DFT results

According to rVV10, ordered Sn$_{0.5}$Si$_{1.5}$GeC in P3m1 has a cell parameter a of 3.202 angstrom, a length of lattice vector c of 15.06 angstrom, a density ρ of 4.622 g/cc and a mean nearest-neighbour distance of 2.167 angstrom.
At the DFT (PBE) level, In$_7$P$_6$As in Imm2 (-1.5% [001] uniaxial strain) shows a cell parameter a of 4.258 angstrom, a b-axis lattice constant of 29.79 angstrom, a length of lattice vector c of 5.892 angstrom, a density ρ of 4.730 g/cc, a mean nearest-neighbour distance of 2.580 angstrom and a shortest center-to-vertex distance in the P coordination polyhedron of 2.571 angstrom.
At the PBE+D3(BJ) level, MoPBr in P$\bar{6}$m2 (at 3 gigapascals) shows a cell parameter a of 3.150 angstrom, a length of lattice vector c of 11.99 angstrom, a density ρ of 6.663 g/cc, a mean nearest-neighbour distance of 2.522 angstrom, a shortest center-to-vertex distance in the Mo coordination polyhedron of 2.428 angstrom and a maximum first-shell Mo–neighbour separation r$_{max}$ of 2.616 angstrom.
According to DFT (PBE), ordered Mg$_{0.25}$Cd$_{0.25}$Zn$_{0.5}$O in R3m (biaxially strained by +1.5% in the (0001) plane, cell otherwise fixed) has a mean nearest-neighbour distance of 2.029 angstrom, a shortest center-to-vertex distance in the Mg coordination polyhedron of 1.981 angstrom and a maximum first-shell Mg–neighbour separation r$_{max}$ of 2.046 angstrom.
According to DFT (PBE), ordered In$_{0.25}$Ga$_{0.25}$Al$_{0.5}$N in P$\bar{4}$2m (+1% [100] uniaxial strain) has a strain-induced change in total energy of 0.560 meV atom⁻¹ and a uniaxial stress (tension positive) of 1.549 GPa.
According to DFT (PBE), Nb$_5$C$_2$N$_3$ in R$\bar{3}$m (under biaxial strain of +0.5% in the (10$\bar{1}$0) plane) has a strain-induced change in total energy of 0.844 meV atom⁻¹ and an average of the two in-plane principal stresses (tension taken as positive) of 2.619 GPa.
At the DFT (PBE) level, MgZnO2 in R3m (at 2 GPa) shows a volume of 12.3 Å3/atom.
At the DFT (PBEsol) level, Na$_2$PO$_8$Cl in P3 (remark: doubtful) shows a cell parameter a of 5.895 angstrom.
According to DFT (PBE), WSiAs in P4/nmm has a formation enthalpy of -0.07 eV atom⁻¹.
According to DFT (r2SCAN), Li$_2$AuSb in F$\bar{4}$3m has a N(E) within ~0.2 eV of E$_F$ of 0.047 states/eV per atom.
According to DFT (r2SCAN), C15 NaPt2 in Fd-3m has a polycrystalline longitudinal sound velocity of 4.301 km/s, a transverse sound velocity v$_t$ of the polycrystalline aggregate of 2.419 km/s and a Θ$_D$ (elastic) of 307.9 K.
According to SevenNet-l3i5 (machine-learned potential), B2 TaMo has a volume of 16.9 Å3/atom.
According to PET-OMat-S (machine-learned potential), ordered Ge$_{0.25}$Si$_{0.75}$O$_2$ in C2/m (under biaxial strain of +1% in the (001) plane) has a strain-induced change in total energy of 2.649 meV atom⁻¹ and an average of the two in-plane principal stresses (tension taken as positive) of 5.035 GPa.
According to DFT (PBE), La$_4$O$_4$SSe in P2/m has a m$_e$* of 0.98 m_0.
At the r2SCAN+rVV10 level, ScIn2AlO6 in P-6m2 shows a lowest zone-centre optic mode frequency (negative when imaginary) of 85.57 cm⁻¹.
According to DFT (PBE), rock salt ScS in Fm$\bar{3}$m (under biaxial strain of +1.5% in the (110) plane) has a volume of 18.0 Å3/atom. As measured, unstrained ScS (Fm-3m) has a volume of 17.23 Å³/atom (diffraction).
At the revPBE level, LaB$_6$ in Pm$\bar{3}$m shows a N(E) within ~0.2 eV of E$_F$ of 0.131 states/eV per atom.
According to DFT (PBEsol), Au3In2Sb in C2/m has a formation enthalpy of -0.04 eV atom⁻¹.
According to WC, Pt has an elastic stiffness constant C$_{44}$ of 82.95 GPa. As measured, it has a C44 of 76.5 GPa (fcc).
According to PW91, Ni$_2$OSe in R$\bar{3}$m has a N(E) within ~0.2 eV of E$_F$ of 0.740 states/eV per atom and an average Fermi velocity of 3.180 10⁵ m/s.
At the DFT (PBE) level, Ca2AuInO4 in P4/mmm shows a volume of 14.7 Å3/atom.
According to SevenNet-l3i5 (machine-learned potential), BaMnCu$_2$ in P4/mmm has a compression modulus of 44 GPa.
At the DFT (PBE) level, ThCr2Si2-type LaCo2P2 in I4/mmm shows a direction-averaged resistivity scaling figure of merit (ρ$_{0λ}$) of 13.60 10⁻¹⁶ Ω m², a basal-plane ρλ of 13.62 10⁻¹⁶ Ω m² and a ρλ figure of merit for c-axis transport of 13.55 10⁻¹⁶ Ω m².
At the r2SCAN+D3(BJ) level, Ba$_2$PbO$_4$ in Pbam (in the Sr$_2$PbO$_4$ lattice) shows a m$_e$* of 0.48 m_0.